DFT results

[DFT (LDA)] Al2Cu (P-3m1), -1% biaxial strain in the (0001) plane (remark: without LO-TO splitting): highest optical phonon frequency at Γ = 352 cm^-1
[DFT (LDA)] α-CsCl (Pm-3m), at 2 GPa (remark: without LO-TO splitting): highest optical phonon frequency at Γ = 134 cm^-1 [experimental value: CsCl (Pm-3m): highest zone-centre phonon 101 cm⁻¹ (film, far-infrared transmission)]
[SevenNet-0 (machine-learned potential)] Mn2PCl (R-3m, no. 166) (remark: not the ground state; without LO-TO splitting): highest optical phonon frequency at Γ = 312 cm^-1
[DFT-PBE] B3 AgBr, +1.5% biaxial strain parallel to (001) (remark: without LO-TO splitting): highest optical phonon frequency at Γ = 97 cm^-1 [experimental value: unstrained AgBr (Fm-3m): highest zone-centre phonon 85 cm⁻¹ (25 K, far-infrared reflection)]
[DFT-r2SCAN] beta-MoSi2 (P6422) (remark: without LO-TO splitting): highest optical phonon frequency at Γ = 418 cm^-1 [experimental value: MoSi2 (I4/mmm): highest zone-centre phonon 440 cm⁻¹ (Raman scattering)]
[PBE+D3(BJ)] epsilon-InSe (P-6m2, no. 187), -2.4% biaxial strain parallel to (0001) (remark: without LO-TO splitting): highest optical phonon frequency at Γ = 232 cm^-1 [experimental value: unstrained InSe (P-6m2): highest zone-centre phonon 226 cm⁻¹ (Raman scattering)]
[DFT-r2SCAN] RuCoAl2 (P4/mmm) (remark: without LO-TO splitting): highest optical phonon frequency at Γ = 393 cm^-1
[DFT-PBEsol] Cs3BrI2 (I4/mmm, no. 139), -2.25% biaxial strain parallel to (001) (remark: without LO-TO splitting): highest optical phonon frequency at Γ = 83 cm^-1
[SevenNet-0+D3(BJ) (machine-learned potential)] YScInN3 (P3m1, no. 156) (remark: without LO-TO splitting): highest optical phonon frequency at Γ = 546 cm^-1
[vdW-DF-cx] hcp Mg (P6_3/mmc, no. 194), -2.4% biaxial strain parallel to (11-20) (remark: without LO-TO splitting): highest optical phonon frequency at Γ = 268 cm^-1 [experimental value: unstrained Mg (hcp, P63/mmc): highest zone-centre phonon 7.23 THz (290 K, Γ3+ mode, from force-constant fit to measured phonon data)]
[DFT (LDA)] PdGeAs (F-43m, no. 216) (remark: without LO-TO splitting): highest optical phonon frequency at Γ = 172 cm^-1
[SevenNet-l3i5+D3(BJ) (machine-learned potential)] BaMgSTe (R3m, no. 160) (remark: without LO-TO splitting): highest optical phonon frequency at Γ = 218 cm^-1
[r2SCAN+D3(BJ)] rocksalt LiCl (remark: doubtful; without LO-TO splitting): highest optical phonon frequency at Γ = 256 cm^-1 [experimental value: LiCl (Fm-3m): highest zone-centre phonon 201 cm⁻¹ (film, far-infrared transmission)]
[PET-MAD-S 1.6 (machine-learned potential)] ScTeCl, two-dimensional crystal, in-plane εxx = εyy = +3% (remark: without LO-TO splitting): highest optical phonon frequency at Γ = 284 cm^-1
[DFT-PBEsol] wurtzite AlN (P63mc) (remark: without LO-TO splitting): highest optical phonon frequency at Γ = 716 cm^-1 [experimental value: AlN (F-43m): highest zone-centre phonon 646 cm⁻¹ (film, infrared spectroscopic ellipsometry)]
[DFT-PBEsol] Cd2ZnS2Se (I-4m2), +1% biaxial strain in the (001) plane, other dimensions held (remark: without LO-TO splitting): highest optical phonon frequency at Γ = 285 cm^-1
[PET-OMat-S (machine-learned potential)] Mn3CuF8 (P-42m) (remark: without LO-TO splitting): highest optical phonon frequency at Γ = 406 cm^-1
[DFT-r2SCAN] Cu3Sn (P6_3/mmc, no. 194), +3% [1-100] uniaxial strain, lateral dimensions fixed (remark: doubtful: the k-mesh, or the interpolation on it, may be too coarse; without LO-TO splitting): highest optical phonon frequency at Γ = 214 cm^-1
[MACE-MPA-0 (machine-learned potential)] TiIr4Al (F-43m) (remark: without LO-TO splitting): highest optical phonon frequency at Γ = 285 cm^-1
[DFT-PBEsol] Na3SbTe4 (Pm-3m) (remark: without LO-TO splitting): highest optical phonon frequency at Γ = 190 cm^-1
[MACE-MPA-0 (machine-learned potential)] ZrSi2O6 (C2/c, no. 15) (remark: without LO-TO splitting): highest optical phonon frequency at Γ = 1034 cm^-1
[DFT-r2SCAN] wolframite-type ScTaO4, -4.5% biaxial strain parallel to (001) (remark: without LO-TO splitting): highest optical phonon frequency at Γ = 887 cm^-1
[SevenNet-l3i5 (machine-learned potential)] ZnS (F-43m), on the lattice of ZnSe (remark: without LO-TO splitting): highest optical phonon frequency at Γ = 180 cm^-1 [experimental value: unstrained ZnS (F-43m): highest zone-centre phonon 276.9 cm⁻¹ (inelastic neutron scattering at room temperature)]
[PET-OMat-S (machine-learned potential)] PtMg2 (Fm-3m, no. 225) (remark: without LO-TO splitting): highest optical phonon frequency at Γ = 268 cm^-1